First-principles data

[LDA+U] manganese dioxide (Fd-3m), alternating spin-up and spin-down (001) planes: maximum local spin moment = 2.995 Bohr magnetons; vs measured: MnO2 (rutile, P42/mnm): ordered moment 2.34 μB (for Mn, neutron scattering)
[r2SCAN] LaScO3 (P3m1), at 4.5 GPa: electron band mass = 1.05 m_e
[r2SCAN] Na2LiAlH6 (Fm-3m), -1% axial strain in the [110] direction: calculated band gap Eg = 3.3 eV
[PBEsol] C, sheet, +0.8% biaxial strain in its plane (remark: without LO-TO splitting): maximum zone-center phonon frequency (no LO-TO splitting) = 1536 cm⁻¹
[MACE-MPA-0 (machine-learned potential)] TaMoSSe3 (P3m1) (remark: doubtful: it includes the strain energy of another functional's geometry): ΔEf = -0.8 eV per atom
[PBE] rubidium trisulfide (Cmc21): a = 7.564 Å, cell length b = 10.70 Å, lattice parameter c = 7.940 Å, volumetric mass density = 2.762 g/cm3, avg. NN distance rNN = 2.591 Å, minimum distance from Rb to its nearest neighbors = 3.276 Å; vs measured: a = 7.513, b = 10.375, c = 7.769 Å (diffraction, on the paper's own axes), density 2.68 g/cm³
[r²SCAN+D4] InGaAl2Sb4 (Pmm2), under 4 GPa: mh* (harmonic average over directions) = 0.162 m_e
[PET-MAD-S 1.6+D3(BJ) (machine-learned potential)] arsenic triiodide (R-3), -1% axial strain in the [1-100] direction: volume = 37 Å³/atom; vs measured: unstrained AsI3 (R-3): volume 40.19 Å³/atom (diffraction)